Calculated properties

Compound	Symmetry	Functional	Energy of formation [eV/atom]	measured
ZrGeTe4	Cmc21, no. 36	r2SCAN+rVV10, corrected for spin-orbit coupling	-0.59	-
chromium trifluoride (CrF3)	R-3c, no. 167	r2SCAN0	-3.34	formation enthalpy -265.2 kcal/mol, or -2.875 eV/atom (298 K)
Ca2Ge	Pnma	LDA	-0.70	-
L12 ScRh3	-	BLYP	-0.68	formation enthalpy -206.8 kJ/mol (powder, direct synthesis calorimetry)